Computed values

orthorhombic intermetallic CaLaPdZn [Amm2, No. 38]
functional: OFR2
density of states within about 0.2 eV of the Fermi level: 0.758 states/eV per atom
mean Fermi velocity: 3.272 10⁵ m/s

orthorhombic intermetallic ZrInSn [Cmcm, No. 63]
functional: r2SCAN+SOC
density of states within about 0.2 eV of the Fermi level: 0.480 states/eV per atom

In3PTe2 [I4/mmm]
functional: HSE06
density of states within about 0.2 eV of the Fermi level: 0.280 states/eV per atom

orthorhombic MgZr3N (magnesium zirconium nitride) [Pmmm, No. 47], at 12 GPa
functional: HSE06
density of states within about 0.2 eV of the Fermi level: 0.414 states/eV per atom

tetragonal InGdPtGe2 (indium gadolinium platinum germanide) [I-4m2, No. 119]
functional: MS-PBEl
density of states within about 0.2 eV of the Fermi level: 0.489 states/eV per atom
spin polarisation near the Fermi level: -2.79 %
largest spin moment on one atom: 6.870 μB

tetragonal TiZn2Si (titanium zinc silicide) [P4/mmm, No. 123], +1% biaxial strain in the (001) plane
functional: PBEsol
density of states within about 0.2 eV of the Fermi level: 0.300 states/eV per atom
mean Fermi velocity: 6.264 10⁵ m/s
energy relative to the unstrained cell: 2.124 meV/atom
mean in-plane stress, positive in tension: 2.670 GPa

monoclinic Ca2HfVSb4 (calcium hafnium vanadium antimonide) [P2/m, No. 10], on the lattice of Ca2HfZrSb4
functional: PBEsol
density of states within about 0.2 eV of the Fermi level: 0.590 states/eV per atom
spin polarisation near the Fermi level: 60.57 %
largest spin moment on one atom: 1.805 μB

hexagonal intermetallic PtAu [P6_3/mmc, No. 194]
functional: BLYP
density of states within about 0.2 eV of the Fermi level: 0.605 states/eV per atom
mean Fermi velocity: 6.354 10⁵ m/s

tetragonal intermetallic Ti3NbMoAl3 [P4mm, No. 99]
functional: HSE12s
density of states within about 0.2 eV of the Fermi level: 0.705 states/eV per atom

orthorhombic ordered Zr0.5Ti0.5TaMo3 [Amm2, No. 38]
functional: r2SCAN+SOC
density of states within about 0.2 eV of the Fermi level: 0.834 states/eV per atom

δ′-NbN [P6_3/mmc, No. 194], -1.6% uniaxial strain along [0001]
functional: r²SCAN
density of states within about 0.2 eV of the Fermi level: 0.186 states/eV per atom
mean Fermi velocity: 4.818 10⁵ m/s
Drude plasma energy (mean over directions): 3.341 eV
Drude plasma energy (in the basal plane): 3.130 eV
Drude plasma energy (along c): 3.726 eV
resistivity times mean free path, ρλ (mean over directions): 22.70 10⁻¹⁶ Ω m²
observed: NbN (Fm-3m): plasma energy = 7.17 eV (film, 295 K, Drude-Lorentz fit to published optical spectra), plasma energy = 10.6 eV (film, ellipsometry)

tetragonal intermetallic Ti4WRu3 [P4/mmm, No. 123]
functional: r²SCAN
density of states within about 0.2 eV of the Fermi level: 0.497 states/eV per atom